Computed values

When MgIn2SnN4 (Pm, #6) is calculated with DFT-PBEsol, the bulk modulus is 130 GPa. When Mg2SiO4 (Fd-3m) is calculated with DFT-PBE, the bulk modulus is 166 GPa. Measurements on Mg2SiO4 (Fd-3m) find a bulk modulus of 183 GPa (spinel). When ZrSnS2Se2 (Pm, #6) is calculated with PBE+D3(BJ), the bulk modulus is 33 GPa. When iron (Fm-3m, #225) is calculated with PET-OMat-S (machine-learned potential), the bulk modulus is 109 GPa. When Fe (Im-3m) is measured, the bulk modulus is 170 GPa (293 K). When Ga2TeSe (P3m1, #156) is calculated with PET-OMat-S+D3(BJ) (machine-learned potential), the bulk modulus is 29 GPa. When Na3AgI4 (P-43m) is calculated with PET-OMat-S (machine-learned potential), the bulk modulus is 13 GPa. When Cd5S2Se2Te (I-4m2, #119) is calculated with SevenNet-0 (machine-learned potential), the bulk modulus is 44 GPa. When TaNbTiVO8 (Cm, #8) is calculated with SevenNet-l3i5 (machine-learned potential), the bulk modulus is 147 GPa. When LaGe2NbO8 (I-4m2, #119) is calculated with DFT (LDA), the bulk modulus is 188 GPa. We ran MACE-MPA-0 (machine-learned potential) on HfTiTa2O8 (I4/mmm) and found that its bulk modulus is 260 GPa. When AlGa3SbAs3 (R3m, #160) is calculated with DFT-PBEsol, the bulk modulus is 65 GPa. When chalcopyrite copper indium telluride is calculated with PBE+D3(BJ), the bulk modulus is 50 GPa. Experimentally, it has a bulk modulus of 45.4 GPa. When SnPb2Si3Ge6 (P31m, #157) is calculated with MACE-MPA-0+D3(BJ) (machine-learned potential), the bulk modulus is 59 GPa. When TiIrO4 (Cmmm) is calculated with DFT (LDA), the bulk modulus is 281 GPa. When Co3Re (Imm2, #44) is calculated with PET-OMat-S (machine-learned potential), the bulk modulus is 239 GPa. When MnFeNi2 (P4/mmm, #123) is calculated with MEAM (force field) (remark: doubtful: it relaxed to a cell whose proportions differ from the given one's by over 8%), the bulk modulus is 170 GPa.